Simulation summary

With GGA-PBEsol, we obtain for Ca2RhPt3 intermetallic (R-3m) an electronic DOS in a window of about ±0.2 eV centered on the Fermi energy of 0.409 states/eV per atom, an isotropic shear modulus μ (Hill approximation) of 72.79 GPa, a Hill Young's modulus E_H of 188.2 GPa, a single-crystal elastic constant C11 of 261.9 GPa, a single-crystal elastic constant C12 of 102.7 GPa and a single-crystal elastic constant C13 of 92.96 GPa.
With PET-MAD-S 1.6 (machine-learned potential), we obtain for Al3 Bi3 Ga2 P2 (R3m) a single-crystal elastic constant C44 of 27.60 GPa, a VRH Poisson's ratio of 0.265, a polycrystalline longitudinal sound velocity of 4.129 km s⁻¹, a polycrystalline shear wave velocity of 2.334 km s⁻¹ and a θ_D from elastic constants of 257.6 K.
Calculations on Cu2MgGeSe4 (I-4) with GGA-PBEsol yield an isotropic shear modulus μ (Hill approximation) of 23.48 GPa, a Hill Young's modulus E_H of 62.74 GPa, a single-crystal elastic constant C11 of 82.37 GPa, a single-crystal elastic constant C12 of 53.29 GPa, a single-crystal elastic constant C13 of 54.33 GPa and a single-crystal elastic constant C33 of 85.96 GPa.
Calculations on Sc8Li3Mg intermetallic (Cm) with LDA (remark: doubtful: it includes the strain energy of another functional's geometry) yield an enthalpy of formation of 0.12 eV/atom.
With HSE06, we obtain for Na2BiIO6 (Fm-3m) a crystallographic density D_x of 5.629 g/cm3, a mean nearest-neighbor separation of 2.116 Å, a lattice parameter a of 8.262 Å and an avg. NN distance at the Na site (12 neighbors) of 2.928 Å.
Calculations on YMnSi (yttrium manganese silicide) (P4/nmm) with rSCAN yield an electronic DOS in a window of about ±0.2 eV centered on the Fermi energy of 0.484 states/eV per atom, a spin polarization ratio near the Fermi energy of -65.29 % and a max. atomic spin moment m_s of 2.555 μB.
Calculations on Ge1 S3 Se7 Zr4 (P3m1) with optB88-vdW yield a cell volume per atom of 24.7 Å3/atom.
With r²SCAN, we obtain for CsTlIn2I4 (cesium thallium indium iodide) (P2/m) (uniaxial [010] strain of -1%) a mean electronic dielectric constant ε_∞ of 4.732 and a direction-averaged n(0) of 2.175.
Calculations on YWN3 (yttrium tungsten nitride) (Pm) (-1.2% isotropic strain within the (001) plane) with PET-OMat-S (machine-learned potential) yield a cell volume per atom of 15.3 Å3/atom.
Calculations on SrCu5 (F-43m) with r²SCAN yield a lowest q = 0 optical phonon frequency ν_opt (minus sign if imaginary) of 56.98 1/cm.
Calculations on selenium (Se) (C2/c) with rev-vdW-DF2 yield a cell volume per atom of 28.8 Å3/atom. As measured, Se (P21/c) has a volume of 29.25 Å³/atom (150 K, diffraction).
Calculations on Ti2WAl3 intermetallic (P-3m1) with PET-OMAD-S (machine-learned potential) yield an enthalpy of formation of -0.22 eV/atom.
Calculations on BaCaGa4O8 (barium calcium gallium oxide) (Imm2) with r²SCAN yield a theoretical E_g of 3.84 eV.
With PET-OMAD-S (machine-learned potential), we obtain for NbTaMo4 (Cmm2) an enthalpy of formation of -0.05 eV/atom.
With BEEF-vdW, we obtain for SrPdAlSi2 (I-4m2) an enthalpy of formation of -0.56 eV/atom.
With MACE-MPA-0 (machine-learned potential), we obtain for CsBa2TaO5 (cesium barium tantalum oxide) (Immm) a bulk modulus B of 72 GPa.